Calculations on the (1 1 0) face of tetragonal GeS2 in I-42d (13.8 Å slab) with HSE06@PBE yield a calculated E_g (direct) of 3.108 eV.
Calculations on a neutral missing Se atom (V_Se) in a sheet of NbSe2 (36-atom simulation cell, biaxially strained in-plane by +2.4%) with DFT (PBEsol) yield a WF of 5.45 eV.
Calculations on In2GaP3 in P3m1 with r²SCAN+D3(BJ) yield a calculated largest spacing between adjacent energy levels near the Fermi level of 0.953 eV and a calculated ε(lowest unoccupied) − ε(highest occupied) of 0.953 eV.
With PBE+D3(BJ), we obtain for a substitutional Sb impurity at the Se site (Sb_Se) in chalcopyrite GaAgSe2 in I-42d (dopant: Sb, 6.25%) (remark: doubtful) a cell spin magnetic moment of 0.911 Bohr magnetons.
With HSEsol, we obtain for the (1 0 0) face of ZnLaSbO in P4/nmm (8.4 Å slab) a CBM depth below vacuum of 2.19 eV.
Calculations on a (100) slab of NiCo2Ir (~10 Å thick ({100} of the parent tetragonal lattice), outermost Co replaced by Al) with RPBE yield an electronic density of states near the Fermi level (within about 0.2 eV) of 1.273 states/eV per atom, a spin polarization around the Fermi energy of -35.33 % and a highest spin moment of any atom of 1.776 Bohr magnetons.
In the lab, HfN (Fm-3m) shows a volume of 11.53 Å³/atom (diffraction). With revPBE, we obtain for rock-salt HfN in Fm-3m an average volume per atom of 11.8 Å³ per atom.
Calculations on a (001) slab of KF (about 14 Å thick, with silver in place of the outermost potassium) with DFT (PBE) yield a CBM depth below vacuum of 4.47 eV.